Within DD-RSH-CAM+SOC, C4O2Se4 in P21/c, no. 14 is found to have a calculated band gap of 4.58 eV.
alpha-silver gallium oxide in R-3m, no. 166 (+1.6% uniaxial strain along [0001]) was studied in DFT (LDA) (remark: doubtful), where its harmonic mean of the directional hole effective masses equals 0.612 m_0.
sodium oxide in Pnma, no. 62 was studied in PET-OMAD-S (machine-learned potential), where its incompressibility equals 42 GPa. When Na2O (Fm-3m) is measured, the bulk modulus is 55.6 GPa (synchrotron powder X-ray diffraction in a diamond anvil cell).
Within DFT-HSE06, GeS2 in I-42d is found to have a length of lattice vector a of 5.732 Å, a unit-cell parameter c of 9.013 Å, a calculated density of 3.068 g/cc, an average nearest-neighbor distance of 2.226 Å, a smallest first-neighbour distance of germanium of 2.226 Å and a maximum first-shell bond length around germanium of 2.226 Å. When it is measured, a = 5.48, c = 9.143 Å (diffraction). When GeS2 (phase not stated) is measured, the density is 2.94 g/cm³ (287 K).
MgSc2Rh in P4/mmm was studied in HSEsol, where its DOS within ~0.2 eV of EF equals 0.388 states/eV per atom.
Within GLLB-SC, antimony pentachloride in P21/c, no. 14 is found to have a calculated lowest direct bandgap of 3.475 eV.
FeIr8 in I4/mmm (+2% biaxial strain in the (001) plane) was studied in DFT-HSE06, where its DOS within ~0.2 eV of EF equals 0.706 states/eV per atom, its degree of spin polarisation around EF equals 17.19 % and its largest local spin magnetic moment μ_spin equals 3.627 Bohr magnetons.
Ca2TiSnPN3 in Pm, no. 6 (+1.2% biaxial strain in the (001) plane) was studied in DFT-PBEsol, where its calculated band gap equals 0.15 eV.
Within DFT-r2SCAN, AlB2-type manganese diboride is found to have a volume of 7.9 A^3/atom. When it is measured, the volume is 7.92 Å³/atom (diffraction).
Ti2VTe4 in P-1 (+2.4% biaxial strain in the (001) plane, other dimensions held) was studied in DFT-PBEsol, where its magnetic moment equals 0.00 μ_B/atom.
Within EAM (force field), Co3Ni7 in Amm2 (+1% uniaxial strain along [100]) is found to have a volume of 11.7 A^3/atom.
Within rSCAN, KrF3 in P21/c, no. 14 (remark: doubtful) is found to have a CBM effective mass of 3.17 m_0.